Simulation summary

* Li6PdV2F18 (space group C2, monoclinic): PBE+U highest spin magnetic moment among all atomic sites 0.980 Bohr magnetons
* PbCdS2 (space group P3m1): PBE average volume per atom 30.7 Å3/atom
* Al4P3Sb (space group Amm2): HSE06 theoretical bandgap 1.10 eV
* 4H-zinc sulphide, +3.6% (0001) biaxial strain: PBE theoretical bandgap 1.71 eV [expt.: unstrained ZnS (4H, P63mc): band gap 3.85 eV]
* Cr2WMoN4 (space group Pmm2, orthorhombic), -0.75% (001) biaxial strain: PBEsol magnetic moment 0.17 μB per atom
* Mg2CdZnO4 (space group Cm, monoclinic): r2SCAN electron effective mass 0.27 m_0
* Ta3CP2 (space group Amm2, orthorhombic): r2SCAN density of states within about 0.4 eV of the Fermi energy 0.338 states/eV per atom
* ReMoO6 (space group P2_1/m, monoclinic): rVV10 average volume per atom 12.6 Å3/atom
* Nb3W2Mo2 (space group Fmm2, orthorhombic), +2.25% (001) biaxial strain: LAK density of states within about 0.2 eV of the Fermi energy 0.624 states/eV per atom
* In2GaAs3 (space group I-4m2, tetragonal), -1.2% (001) biaxial strain: PET-OMat-S (machine-learned potential) average volume per atom 27.3 Å3/atom
* rhombohedral LaAlO3 (space group R-3c): PBE electron effective mass 0.91 m_0
* BaSrHf2O6 (space group P4/mmm), +1.2% shear strain between [110] and [001]: PBEsol strain energy 0.536 meV/atom, shearing stress 1.040 GPa
* BiPb2TaO6 (space group Amm2, orthorhombic): PBE calculated density 8.281 g/cm3, average nearest-neighbor distance ⟨dNN⟩ 2.072 angstrom, a 8.084 angstrom, lattice parameter b 6.390 angstrom, c-axis length 6.989 angstrom, ⟨d⟩ from the Bi site to its 6 NNs 2.394 angstrom
* Pb2SSe, isolated sheet: PBE (remark: doubtful) valence band maximum below the vacuum level 4.42 eV
* Hg3Zn5Se8 (space group Pm, monoclinic), +2% (001) biaxial strain: PET-MAD-S 1.6 (machine-learned potential) strain energy 5.972 meV/atom, half-trace of the in-plane stress tensor (compression negative) 1.865 GPa
* CSi9 (space group I-4m2, tetragonal): PBE (remark: doubtful: it includes the strain energy of another functional's geometry) formation energy 0.17 eV atom⁻¹
* Li2CdSiS4 (space group I-4, tetragonal): PET-OMat-S (machine-learned potential) average volume per atom 21.3 Å3/atom
* GeSiO4 (space group Cmmm, orthorhombic), uniaxially strained by +2% along [001], zero transverse strain: HSE06@PBE theoretical bandgap 4.52 eV
* cesium silver antimony iodide (Cs2AgSbI6) (space group P4/mmm, tetragonal), uniaxially strained by -2.25% along [110], zero transverse strain: PBE average nearest-neighbor distance ⟨dNN⟩ 3.202 angstrom, shortest Cs–neighbor distance in the first coordination shell 4.013 angstrom, longest Cs–neighbour distance in the first coordination sphere 4.313 angstrom
* defect chalcopyrite HgGa2S4 (space group I-4): WC average volume per atom 22.5 Å3/atom [expt.: volume 22.21 Å³/atom (diffraction)]
* Al2GeSiO7 (space group Cm, monoclinic): PBE electron effective mass 0.45 m_0
* ZrTi2Cr2N5 (space group R3m), +3% uniaxial strain along [0001]: PBE average volume per atom 9.9 Å3/atom
* RuW7 (space group Im-3m, cubic): SevenNet-l3i5 (machine-learned potential) shear modulus (VRH average) 91.24 GPa, Hill Young's modulus EH 250.1 GPa, C11 415.8 GPa, C12 275.3 GPa, C44 108.7 GPa
* Sn3As4 (space group I-43d, cubic): HSEsol (remark: doubtful: the step to a band edge, which was taken from another method's bands, may not hold here) theoretical bandgap 0.49 eV